- HfTiS4 in P2/m: r2SCAN+D3(BJ) volume per atom 20.6 Å3/atom
- orthorhombic ordered InTe0.5S0.5 in Pmn2_1, #31: PBEsol volume per atom 27.1 Å3/atom
- orthorhombic hafnium germanate (HfGeO4) in Cmmm, #65: r2SCAN volume per atom 11.0 Å3/atom; vs measured: HfGeO4 (I41/a): volume 10.34 Å³/atom (diffraction)
- ScInGaN3 in P21/m: PET-OMAD-S (machine-learned potential) volume per atom 11.1 Å3/atom
- zinc-blende SiGe in F-43m: GFN1-xTB (tight binding) volume per atom 23.1 Å3/atom
- rhombohedral GeCSi6 in R3, #146: PET-MAD-S 1.6 (machine-learned potential) volume per atom 16.2 Å3/atom
- tetragonal ordered Sn0.75Si0.25 in P-4m2, #115: PET-OMAD-S (machine-learned potential) volume per atom 30.6 Å3/atom
- rhombohedral MoSTe in R3m, #160: SevenNet-0+D3(BJ) (machine-learned potential) volume per atom 20.2 Å3/atom
- tetragonal dicobalt boride (Co2B) in I4/mcm, #140: PBEsol volume per atom 8.4 Å3/atom; vs measured: volume 8.85 Å³/atom (diffraction)
- orthorhombic ordered In0.5Ga0.5P0.25As0.75 in Pmm2, #25: r2SCAN volume per atom 24.8 Å3/atom
- Mg3ZnSn2O8 in Pm: MACE-MPA-0 (machine-learned potential) volume per atom 11.6 Å3/atom
- germanium (Ge): PBE volume per atom 23.9 Å3/atom; vs measured: volume 22.64 Å³/atom (298 K, diffraction)
- cubic gallium mononitride: PET-OMat-S (machine-learned potential) volume per atom 11.8 Å3/atom; vs measured: GaN (P63mc): volume 11.52 Å³/atom (diffraction)
- TiSTe in P3m1: PBE+D3(BJ) volume per atom 21.8 Å3/atom
- orthorhombic Ti2N2S in Cmc2_1, #36: AM05 volume per atom 17.7 Å3/atom
- orthorhombic CoFe3 in Pmma, #51: MEAM (force field) volume per atom 11.7 Å3/atom